Computed values

Calculations on rhombohedral MgZn<sub>2</sub>Be<sub>3</sub>As<sub>3</sub>H<sub>3</sub> [R3, #146] with PBEsol yield a theoretical energy band gap of 0.0 eV. With HISS, we obtain for rhombohedral ordered Hg<sub>0.25</sub>Cd<sub>0.75</sub>S<sub>0.5</sub>Se<sub>0.5</sub> [R3m, #160] a volume of 22 Å^3/atom. With r2SCAN, we obtain for hexagonal Ti<sub>6</sub>SnTe<sub>2</sub> [P-62m, #189] a ρ<sub>calc</sub> of 6.439 g/cm³, a mean NN distance of 2.747 Å, a length of lattice vector a of 7.210 Å, a cell length c of 3.787 Å and an average nearest-neighbor distance at the 6-coordinate Sn site of 2.660 Å. Calculations on Al5C3N [P63mc] (+3% biaxial strain in the (10-10) plane) with PBEsol (remark: without LO-TO splitting) yield a highest phonon wavenumber at q = 0 (without LO–TO splitting) of 799 cm^-1. Measurements on unstrained Al5C3N (P63mc) find a highest zone-centre phonon of 855 cm⁻¹ (powder, Raman backscattering). Calculations on orthorhombic W<sub>2</sub>CoB<sub>2</sub> [Immm, #71] with LDA yield a D(E) averaged from about 0.2 eV below to about 0.2 eV above E<sub>F</sub> of 0.467 states/eV per atom. With LDA, we obtain for Cs2SnCl4IBr [I4mm] a volume of 31 Å^3/atom. With r2SCAN, we obtain for hexagonal BaAuSn [P6<sub>3</sub>/mmc, #194] (ε<sub>biax</sub> = +0.75% in the (11-20) plane) a theoretical energy band gap of 0.0 eV. Calculations on Mg2SbH [P4/nmm] with PBEsol yield a D(E) averaged from about 0.2 eV below to about 0.2 eV above E<sub>F</sub> of 0.114 states/eV per atom. With LDA, we obtain for rhombohedral Y<sub>2</sub>ZnGeO<sub>6</sub> [R3, #146] a volume of 11 Å^3/atom. Calculations on ZrS3 [P21/m] (-1.2% biaxial strain in the (001) plane) with HSE06+D3(BJ) yield a theoretical energy band gap of 1.8 eV. Measurements on unstrained ZrS3 (monoclinic, P21/m) find an optical gap of 2.17 eV (single crystal, optical transmission). Calculations on monoclinic ordered Zr<sub>0.5</sub>Ti<sub>0.5</sub>O<sub>2</sub> [C2, #5] with r2SCAN yield a minimum first-shell coordination distance d<sub>min</sub> of O of 1.869 Å and a largest O–ligand distance in the first coordination shell of 2.171 Å. Calculations on NaInPbO4 [I-4] with PBEsol yield a hole eff. mass (directional harmonic avg.) of 1.157 m₀, a Hill-averaged shear modulus G<sub>H</sub> of 8.70 GPa, a modulus of elasticity (Hill average) of 23.86 GPa, a C<sub>11</sub> of 45.72 GPa and a C<sub>12</sub> of 31.57 GPa. With r2SCAN, we obtain for rhombohedral Al<sub>4</sub>NAsSb<sub>2</sub> [R3m, #160] (remark: without LO-TO splitting) a highest phonon wavenumber at q = 0 (without LO–TO splitting) of 702 cm^-1. Calculations on hexagonal MoAl<sub>5</sub> [P-62m, #189] with HISS yield a D(E) averaged from about 0.2 eV below to about 0.2 eV above E<sub>F</sub> of 0.405 states/eV per atom. With r2SCAN, we obtain for cubic Ga<sub>4</sub>PN<sub>3</sub> [Pm-3m, #221] (remark: doubtful: the cell and its end members may not have kept one structure) a formation energy referenced to the Fm-3m phases of GaN and GaP of 407.2 meV per atom. With r2SCAN, we obtain for orthorhombic BAlAs<sub>2</sub> [Pmm2, #25] (ε<sub>biax</sub> = -1.5% in the (001) plane) (remark: without LO-TO splitting) a highest phonon wavenumber at q = 0 (without LO–TO splitting) of 633 cm^-1. Calculations on orthorhombic Au<sub>4</sub>CuSi [Cmmm, #65] with SCAN+rVV10 (remark: doubtful: it includes the strain energy of another functional's geometry) yield a formation energy per atom of 0.0 eV atom⁻¹. With MN15-L, we obtain for trigonal SrZn<sub>2</sub>F<sub>6</sub> [P-31m, #162] a theoretical minimum direct energy gap of 4.817 eV. Calculations on rhombohedral Zr<sub>2</sub>C [R-3m, #166] with LDA yield a theoretical energy band gap of 0.0 eV. With r2SCAN, we obtain for BaMgAlSn2 [I-4m2] a volume of 28 Å^3/atom. With rVV10, we obtain for trigonal ZrPt<sub>2</sub>SSe<sub>5</sub> [P3m1, #156] (+2.25% uniaxial strain parallel to [0001]) a lowest Γ-point phonon frequency excluding acoustic modes (imaginary reported as negative) of 22.15 cm^-1. With r2SCAN, we obtain for monoclinic Na<sub>2</sub>TiCrTe<sub>4</sub> [P2/m, #10] a formation energy per atom of -0.9 eV atom⁻¹. With DD-r2SCANH+SOC, we obtain for monoclinic HfSn<sub>2</sub>PtS<sub>8</sub> [C2/m, #12] (ε<sub>biax</sub> = -1.5% in the (100) plane) a theoretical energy band gap of 1.8 eV. Calculations on orthorhombic ordered AlP<sub>0.5</sub>As<sub>0.5</sub> [Pmc2<sub>1</sub>, #26] (+1.5% uniaxial strain parallel to [100]) with r2SCAN yield a length of lattice vector a of 3.993 Å, a b lattice parameter of 6.775 Å, a cell length c of 6.448 Å, a ρ<sub>calc</sub> of 3.044 g/cm³, a mean NN distance of 2.397 Å and a minimum first-shell coordination distance d<sub>min</sub> of P of 2.371 Å. With r2SCAN, we obtain for MoIr [P4/mmm] a D(E) averaged from about 0.2 eV below to about 0.2 eV above E<sub>F</sub> of 0.468 states/eV per atom, a mean Fermi velocity ⟨v<sub>F</sub>⟩ of 7.855 10⁵ m/s, a Hill-averaged shear modulus G<sub>H</sub> of 191.1 GPa, a modulus of elasticity (Hill average) of 481.6 GPa, a C<sub>11</sub> of 672.8 GPa and a C<sub>12</sub> of 96.16 GPa. Calculations on CuAlSTe [Cc] (+1% biaxial strain in the (001) plane) with GW (G₀W₀@r2SCAN) yield a theoretical minimum direct energy gap of 2.147 eV. Calculations on trigonal Ga<sub>2</sub>AlBN<sub>4</sub> [P3m1, #156] with HSE06 yield a compression modulus of 225 GPa. Calculations on Ga2AlP2As [Cm] with PBEsol yield a lowest Γ-point phonon frequency excluding acoustic modes (imaginary reported as negative) of 63.88 cm^-1, a mean electronic dielectric constant ε<sub>∞</sub> of 10.54 and a directionally averaged long-wavelength refractive index of 3.246. Calculations on monoclinic BaSrLaNbO<sub>6</sub> [Cm, #8] with PBEsol (remark: doubtful: the cell and its end members may not have kept one structure) yield a formation energy referenced to the C2/m phases of Ba<sub>2</sub>LaNbO<sub>6</sub> and Sr<sub>2</sub>LaNbO<sub>6</sub> of 3.639 meV per atom. Calculations on Ag₃AuTe₂ [R32] with LDA (VWN) yield a theoretical minimum direct energy gap of 0.979 eV. In the lab, Ag3AuTe2 (cubic petzite, I4132) shows a band gap of 0.58 eV (powder, 300 K, UV-Vis-NIR diffuse reflectance). Calculations on TiNi4 [I4/m] with PBEsol (remark: without LO-TO splitting) yield a highest phonon wavenumber at q = 0 (without LO–TO splitting) of 261 cm^-1. Calculations on tetragonal SrIrSn [P4/nmm, #129] with HSE06 yield a C<sub>33</sub> of 65.08 GPa, a C<sub>44</sub> of 26.20 GPa, a Voigt-Reuss-Hill Poisson ratio ν<sub>VRH</sub> of 0.233, an isotropic aggregate V<sub>P</sub> of 3.511 km/s, a transverse acoustic velocity v<sub>T</sub> in polycrystalline form of 2.071 km/s and a Debye temperature Θ<sub>D</sub> from the average sound velocity of 231.9 K.